Formula; Space group; Case; Theory; Calculated smallest valence-to-conduction band gap at the same k-point [eV]; experiment
BiGa2InO6; P-3m1; -; HSE06; 3.066; -
BiAlS3; R3c; at 0.5 GPa; PBE; 1.800; -
InGaSeTe; R3m; -1.5% biaxial strain in the (0001) plane; HSE06@PBE; 1.121; -
Ge2SSe; Pmc21; under biaxial strain of +3% in the (001) plane; PBE0@PBE; 2.443; unstrained Ge2SSe (alloy, Pnma): smallest direct gap = 1.38 eV (polarised absorption and photoreflectance)
SiCO4; P21; +2.4% biaxial strain in the (001) plane; PBEsol; 5.912; -
O6Sn2TiZr; Pmm2; uniaxial [010] strain of +3%; GLLB-SC; 2.983; -
S5SeZn6; P-4m2; uniaxial [110] strain of +3%; r2SCAN; 2.455; -
γ-germanium nitride; Fd-3m; -; PBEsol; 2.147; -